Computed values

compound  space group  functional  calculated energy band gap [eV]  measured
Ta6Ni7Ga6  P-4m2  DFT-PBE  0.00  -
Li3LaSb2  P-3m1  HSE06 with spin-orbit coupling  0.24  -
rhombohedral Pb<sub>2</sub>LuNbO<sub>6</sub> (lead lutetium niobium oxide)  #146  DFT-HSE06  3.99  -
tetragonal K<sub>2</sub>BaAg<sub>2</sub>(CN)<sub>4</sub>  #119  DFT-HSE06  0.61  -
TlAcTe2  Fm-3m  DFT-HSE06  1.13  -
Na2PdSb2  Cmcm  HSEsol  0.79  -
rhombohedral K<sub>2</sub>CaSi<sub>4</sub> (potassium calcium silicide)  #160  DFT-HSE06  1.67  -
rhombohedral intermetallic V<sub>3</sub>W<sub>2</sub>Os<sub>3</sub>  #166  DFT-r2SCAN  0.00  -
monoclinic sodium ditellurite (Na<sub>2</sub>Te<sub>2</sub>O<sub>5</sub>)  #15  DFT-HSE06  4.00  -
Be3P2  Ia-3  DFT-r2SCAN  1.22  -
orthorhombic MnFeCr<sub>2</sub>O<sub>8</sub> (manganese iron chromium oxide)  #51  r2SCAN+U  0.76  -
rhombohedral AlIrS<sub>3</sub> (aluminum iridium sulfide)  #161  DFT-HSE06  2.18  -
trigonal RbP<sub>2</sub>N<sub>3</sub>F<sub>2</sub>  #157  DFT-HSE06  6.56  -
orthorhombic Na<sub>2</sub>PdC<sub>2</sub> (sodium palladium carbide)  #58  DFT-r2SCAN  1.34  Na2PdC2 (P-3m1): smallest direct gap = 2.09 eV (powder, diffuse reflectance)
tetragonal NaNbNi<sub>2</sub>Sb<sub>2</sub> (sodium niobium nickel antimonide)  #122  DFT-HSE06  0.64  -
trigonal intermetallic Mg<sub>2</sub>Ni<sub>3</sub>Ga  #164  DFT-r2SCAN  0.00  -